SnSiO4 in C222_1, #20, (110) surface, 10.2 Å thick film by DFT-r2SCAN => electron affinity 5.53 eV
ZrNi4As2 in P4_2/mnm, #136, (001) surface, 5.6 Å thick film by WC => WF 4.35 eV
Hf4CN2 in Cmme, #67, neutral C-on-N antisite (site 2 of 2), calculated in a cell of 28 atoms by DFT-r2SCAN => average DOS within approximately ±0.4 eV of the Fermi level 0.445 states/eV per atom
ScV4N5 in P4/mmm, (101) surface, 8.5 Å film by DFT-PBE (remark: doubtful: the cells may differ in a second way, such as a distortion that only some of them made, so their differences needn't come from the stated change) => surface energy σ -0.27 J m-2
RbO3Br in R3m, #160, (11-20) surface, 12.3 Å thick film by MACE-MPA-0 (machine-learned potential) => surface energy σ 0.17 J m-2
hexagonal GeO2 by DFT-r2SCAN (remark: doubtful: it includes the strain energy of another functional's geometry) => formation energy per atom -1.73 eV atom⁻¹; vs measured: formation enthalpy = -550 kJ/mol (298 K, thermochemical tables)
NbMo2 in Fmmm, #69, (100) surface, 4.8 Å thick film by WC => average DOS within approximately ±0.2 eV of the Fermi level 1.313 states/eV per atom
InAl2N2P in P3m1 by DFT-r2SCAN => formation energy per atom -0.60 eV atom⁻¹
CoFe in Imma, #74, (001) surface, 11.9 Å thick film by DFT-PBE => net magnetic moment μ 2.22 μB/atom
MoGeSi in I4mm by MACE-MPA-0 (machine-learned potential) => Voigt–Reuss–Hill shear modulus 143.7 GPa, isotropic Young's modulus in the Voigt–Reuss–Hill (VRH) scheme 344.2 GPa, elastic constant C11 381.8 GPa, elastic constant C12 116.4 GPa, elastic constant C13 84.61 GPa, elastic constant C33 372.1 GPa
SrYCoO4 in I4mm, (100) surface, 7.4 Å film by DFT-PBEsol => average DOS within approximately ±0.2 eV of the Fermi level 0.382 states/eV per atom
NaHg2, film, in (10-10) orientation,, t ≈ 14 Å, outermost Hg atoms replaced with In by DFT-PBEsol => average DOS within approximately ±0.2 eV of the Fermi level 0.471 states/eV per atom